{"compound": "potassium oxide (KO)", "space_group": "P-62m, no. 189", "method": "DFT-PBEsol", "atomic volume [Å3/atom]": 17.8, "expt.": "KO (Cmce): volume = 19.10 Å³/atom (diffraction)"}
{"compound": "hexagonal VSi2", "method": "DFT (LDA)", "atomic volume [Å3/atom]": 12.2, "expt.": "volume = 12.82 Å³/atom (diffraction)"}
{"compound": "In5AlPSb5", "space_group": "Cm, no. 8", "system": "[100] axis strained uniaxially by -1%", "method": "DFT (LDA)", "energy relative to the unstrained structure [meV/atom]": 0.449, "uniaxial stress (tension positive) [GPa]": -0.441}
{"compound": "Na2H4NiSe2O10", "space_group": "P-1, no. 2", "system": "biaxially strained by +2% in the (100) plane", "method": "MACE-MPA-0 (machine-learned potential)", "energy relative to the unstrained structure [meV/atom]": 2.180, "average of the two in-plane principal stresses (tension taken as positive) [GPa]": 1.490}
{"compound": "tantalum hafnium molybdenum carbide (TaHfMoC3)", "space_group": "P3m1, no. 156", "system": "in the TaWMoC3 lattice", "method": "DFT-PBE", "calculated energy gap [eV]": 0.00}
{"compound": "hafnium niobium carbide (HfNbC2)", "space_group": "P-6m2, no. 187", "method": "DFT (r2SCAN)", "calculated energy gap [eV]": 0.00}
{"compound": "Ba3B2As4", "space_group": "P2_12_12_1, no. 19", "system": "P = 4 GPa", "method": "DFT-PBEsol", "atomic volume [Å3/atom]": 26.8}
{"compound": "Gd-Ir-In compound Gd4IrIn", "space_group": "F-43m, no. 216", "method": "PBE+U", "highest spin magnetic moment among all atomic sites [μ_B]": 7.030}
{"compound": "platinum palladium telluride (PtPdTe4)", "space_group": "P2_1/c, no. 14", "system": "[001] axis strained uniaxially by -1.2%", "method": "PET-OMAD-S (machine-learned potential)", "atomic volume [Å3/atom]": 23.8}
{"compound": "Nb-W compound NbW", "space_group": "Cmmm, no. 65", "method": "DFT-PBE", "DOS near E_F (about ±0.2 eV) [states/eV per atom]": 0.675, "ΔE relative to P21/m [meV/atom]": 0.80}
{"compound": "ordered AlTe0.25Se0.25S0.5", "space_group": "P3m1, no. 156", "method": "optB88-vdW", "CBM effective mass [m0]": 0.58}
{"compound": "PbGeCSi", "space_group": "R3m, no. 160", "system": "P = 8 GPa", "method": "revPBE", "atomic volume [Å3/atom]": 17.5}
{"compound": "ordered Ga0.5Al0.5P0.75As0.25", "space_group": "Amm2, no. 38", "method": "DFT-PBE", "unit-cell edge length a [Å]": 3.935, "unit-cell edge length b [Å]": 7.872, "lattice constant c [Å]": 11.12, "mass density [g/cm3]": 3.483, "mean nearest-neighbour distance [Å]": 2.395}
{"compound": "cubic BaSnO3", "space_group": "Pm-3m, no. 221", "system": "input structure in space group R3m", "method": "DFT-PBEsol", "remark": "without LO-TO splitting", "highest Γ-point phonon frequency [cm-1]": 605, "expt.": "highest zone-centre phonon = 723 cm⁻¹ (cubic perovskite, single crystal, LO3 mode, flux-grown, far-IR spectroscopy)"}
{"compound": "hawleyite (CdS)", "system": "biaxially strained by -1.5% in the (110) plane", "method": "B3PW91", "calculated energy gap [eV]": 2.32, "expt.": "unstrained CdS (sphalerite, F-43m): band gap = 2.42 eV (298 K)"}
{"compound": "ordered Rb0.5K0.5AlCl4", "space_group": "Cmmm, no. 65", "method": "SevenNet-0 (machine-learned potential)", "formation energy [eV per atom]": -1.69}
{"compound": "SnPtS2Se2", "system": "2D form, +2% in-plane uniaxial strain perpendicular to the shortest lattice vector", "method": "DFT-PBEsol", "remark": "doubtful", "E_vac − E_CBM [eV]": 4.56}
{"compound": "PbSi5C6", "space_group": "P3m1, no. 156", "method": "LAK", "remark": "doubtful: it includes the strain energy of another functional's geometry", "formation energy [eV per atom]": 0.18}
{"compound": "calcite-type AlBO3", "method": "DFT-PBEsol", "calculated minimum vertical band gap [eV]": 5.882}
{"compound": "ordered Zr0.5Ti0.5Ge", "space_group": "R-3m, no. 166", "system": "[0001] axis strained uniaxially by -1.6%", "method": "DFT-PBE", "DOS near E_F (about ±0.2 eV) [states/eV per atom]": 0.257, "energy relative to the unstrained structure [meV/atom]": 0.484, "uniaxial stress (tension positive) [GPa]": -0.456}
{"compound": "In2Ga2Al3Sb7", "space_group": "I-4m2", "method": "DFT (r2SCAN)", "formation energy [eV per atom]": -0.23}
{"compound": "erbium sulfide (ErS)", "space_group": "Fm-3m, no. 225", "system": "[001] axis strained uniaxially by +2.4%", "method": "MACE-MPA-0 (machine-learned potential)", "remark": "not the ground state", "atomic volume [Å3/atom]": 20.7, "expt.": "unstrained ErS (Fm-3m): volume = 20.15 Å³/atom (diffraction)"}
{"compound": "Mg3InGaO6", "space_group": "R3m", "method": "DFT (r2SCAN)", "remark": "doubtful", "reciprocal of the direction-averaged inverse hole effective mass [m0]": 2.268}
{"compound": "SrZrN2", "space_group": "R-3m", "method": "DFT (LDA)", "unit-cell edge length a [Å]": 3.316, "lattice constant c [Å]": 17.49, "mass density [g/cm3]": 6.186, "mean nearest-neighbour distance [Å]": 2.330, "shortest bond length from N to its first coordination sphere [Å]": 2.242, "distance from N to its farthest first-shell neighbor [Å]": 2.242, "expt.": "a = 3.373, c = 17.676 Å (powder X-ray diffraction)"}
{"compound": "Sr2TiMnO6", "space_group": "P4/mmm", "system": "+2.4% uniaxial strain along [110]", "method": "DFT-PBEsol", "remark": "not the ground state", "average transverse strain [%]": -0.540}
{"compound": "ordered HfS1.5Se0.5", "space_group": "Imm2, no. 44", "method": "MACE-MPA-0 (machine-learned potential)", "lowest zone-center optical phonon frequency (negative if imaginary) [cm-1]": 43.78}
{"compound": "lithium palladium arsenide (LiPd2As)", "space_group": "Fm-3m, no. 225", "method": "DFT-PBE", "lowest zone-center optical phonon frequency (negative if imaginary) [cm-1]": 101.6}
{"compound": "yttrium aluminum silicide (YAl2Si2)", "space_group": "P-3m1, no. 164", "method": "DFT (r2SCAN)", "lowest zone-center optical phonon frequency (negative if imaginary) [cm-1]": 153.8}
{"compound": "gadolinium yttrium silicide (GdYSi4)", "space_group": "I-4m2, no. 119", "system": "shear strain of +3.38% between the [001] and [100] directions", "method": "DFT-PBEsol", "mean nearest-neighbour distance [Å]": 2.549, "shortest bond length from Y to its first coordination sphere [Å]": 2.994, "distance from Y to its farthest first-shell neighbor [Å]": 3.166}
{"compound": "Zn4Te3S", "space_group": "P-43m", "method": "rSCAN", "reciprocal of the direction-averaged inverse hole effective mass [m0]": 0.253}
{"compound": "indium scandium nitride (InSc5N6)", "space_group": "P-6m2, no. 187", "method": "TPSS", "calculated energy gap [eV]": 1.17}
{"compound": "BiOI", "system": "sheet, +2% uniaxial strain along a shortest lattice vector", "method": "RPBE", "ionization potential [eV]": 6.12}